Calculated properties

[r²SCAN+rVV10] Al3Te3I [Pnma] (remark: without LO-TO splitting): ω_max(Γ) = 432 cm⁻¹
[DFT-r2SCAN] calcium-ferrite-type CaGa2O4 [Pnma]: largest ωLO among the polar modes = 679 cm⁻¹
[DFT-r2SCAN] MnRh2S4 [Fd-3m]: centroid of the Mn-projected phonon DOS = 172 cm⁻¹, centroid of the Rh-projected phonon DOS = 197 cm⁻¹, centroid of the S-projected phonon DOS = 293 cm⁻¹
[DFT-r2SCAN] BaSc2F8 [C2]: index of refraction (polarization at polar angle 27° from z, azimuth 0° from x) = 1.515, index of refraction for b-polarized light = 1.521, index of refraction (polarization at polar angle 63° from z, azimuth 180° from x) = 1.541
[DFT-r2SCAN] barium zinc fluoride [Cmc21] (remark: signs depend on the cell's orientation): d15 coefficient = 1.4 pC/N, d24 coefficient = 23.7 pC/N, d31 coefficient = 6.6 pC/N, d32 coefficient = -1.6 pC/N, d33 coefficient = -12.5 pC/N
[r²SCAN+U and HSE06] Sr2Ti6O13 [C2/m]: largest ωLO among the polar modes = 920 cm⁻¹
[DFT-r2SCAN] LaAuOTe [Cmme] (remark: without LO-TO splitting): ω_max(Γ) = 403 cm⁻¹
[r²SCAN+U] MnSnTeO6 [P321]: rms vibrational amplitude of manganese along a single axis at T = 298 K = 0.077 angstrom, rms vibrational amplitude of tin along a single axis at T = 298 K = 0.060 angstrom, rms vibrational amplitude of tellurium along a single axis at T = 298 K = 0.057 angstrom, rms vibrational amplitude of oxygen along a single axis at T = 298 K = 0.078 angstrom
[r²SCAN+SOC] C10H26O6P2Sn [P-1], p-type transport: thermopower at 900 K for a doping level of 1e+18 cm⁻³ = 747 μV/K, thermopower at 900 K for a doping level of 1e+19 cm⁻³ = 549 μV/K, thermopower at 900 K for a doping level of 1e+20 cm⁻³ = 350 μV/K, thermopower at 900 K for a doping level of 1e+21 cm⁻³ = 147 μV/K
[HSE06+SOC] Li2CdGeO4 [Pmn21], p-type transport: peak thermoelectric power factor per relaxation time at room temperature = 26 ×10¹⁰ W/(m K² s), peak thermoelectric power factor per relaxation time at 600 K = 38 ×10¹⁰ W/(m K² s), peak thermoelectric power factor per relaxation time at 900 K = 37 ×10¹⁰ W/(m K² s)
[DFT-r2SCAN] calcium carbonate [P321] (remark: signs depend on the cell's orientation): piezoelectric stress coefficient e11 = 0.10 C/m², piezoelectric stress coefficient e14 = -0.25 C/m²
[HSE06+SOC] zirconium tritelluride [P21/m], electron carriers: thermopower at room temperature for a doping level of 1e+18 cm⁻³ = -22 μV/K, thermopower at room temperature for a doping level of 1e+19 cm⁻³ = -22 μV/K, thermopower at room temperature for a doping level of 1e+20 cm⁻³ = -20 μV/K, thermopower at room temperature for a doping level of 1e+21 cm⁻³ = -10 μV/K
[HSE06+SOC] SiAsTe3 [R-3], p-type transport: thermopower at 600 K for a doping level of 1e+18 cm⁻³ = 615 μV/K, thermopower at 600 K for a doping level of 1e+19 cm⁻³ = 417 μV/K, thermopower at 600 K for a doping level of 1e+20 cm⁻³ = 220 μV/K, thermopower at 600 K for a doping level of 1e+21 cm⁻³ = 60 μV/K
[r²SCAN+rVV10] Mg2CdSeS2 [Cmc21]: enthalpy of formation = -1.32 eV atom⁻¹
[DFT-r2SCAN] Ho(TeO3)Cl [Pnma], at 600 K: 100 × F_cubic/F_harmonic at classical thermal displacements = 23, percent 4-phonon contribution to τ⁻¹ of heat-carrying phonons = 34, percentage of lattice thermal conductivity from wave-like tunnelling = 34
[DFT-r2SCAN] SnP3O9 [P312]: static εr = 7.3
[DFT-r2SCAN] LiPr2(CN2)2F3 [C2/c]: percent a-axis strain at 1% volumetric strain = 0.27, axial strain εb (%) at a volume strain of 1% = 0.45, percent change in lattice parameter c per 1% change in volume = 0.43
[r²SCAN+rVV10] Sb3SeS3 [P-1]: enthalpy of formation = -0.20 eV atom⁻¹
[r²SCAN+SOC] Cu2HgSiTe2S2 [C2] (remark: The undoped crystal's own electrons and holes change the coefficient by 10 μV/K or more up to 10¹⁸ per cm³ at 600 K and up to 10¹⁹ at 900 K, and the second set's often at heavier doping and lower temperature too. Those values, of which some even have their sign reversed, hang on the gap, and on giving electrons and holes the same relaxation time. r2SCAN usually makes a gap too narrow. HSE06 gives these bands a gap of 0.96 eV): number density of carriers of each sign without doping at room temperature = 3.1e+15 cm⁻³, number density of carriers of each sign without doping at 600 K = 4.3e+17 cm⁻³, number density of carriers of each sign without doping at 900 K = 4e+18 cm⁻³
[DFT-r2SCAN] tetragonal germania: mean static relative permittivity εs = 12.4, mean energy ⟨ħω⟩ of the polar phonon modes = 87 meV, average phonon energy = 57 meV [lab value: static permittivity = 14.5 (single crystal, in the basal plane, infrared reflectance)]
[DFT-r2SCAN] PtAsP [P213]: maximum thickness-shear electromechanical coupling coefficient k² = 0.0 %, thin-film piezo coefficient e31f (max.) = 0.01 C/m², largest piezoelectric energy harvesting (PEH) figure of merit = 0 GPa
[DFT-r2SCAN] Mg2SeS [P3m1] (remark: signs depend on the cell's orientation): ionic contribution to the Pockels coefficient r33 = -1.58 pm/V, ionic contribution to the Pockels coefficient r13 = 0.45 pm/V, ionic contribution to the Pockels coefficient r51 = 0.43 pm/V, ionic contribution to the Pockels coefficient r22 = -0.01 pm/V
[DFT-r2SCAN] KZnB3O6 [P-1]: largest ωLO among the polar modes = 1531 cm⁻¹
[DFT-r2SCAN] LiTaO2 [P63/mmc]: sum of the 0 K compliance matrix elements S11 and S12 = 1.70 1/TPa, elastic compliance S13 at 0 K = -0.27 1/TPa, elastic compliance S33 at 0 K = 3.97 1/TPa